Computed values

Crystal	Symmetry	System	Method	Calculated largest gap near EF [eV]	Calculated energy of the lowest unoccupied state relative to the highest occupied state [eV]	measured
willemite-II silicon nitride	I-43d	neutral H interstitial (H_i), calculated in a cell of 28 atoms	rSCAN	4.668	0.000	undoped Si3N4 (amorphous): band gap = 5.0 eV (stoichiometric)
hexagonal La2O3	P-3m1	-	HSE06	5.320	5.320	band gap = 5.4 eV (single crystal, optical absorption edge)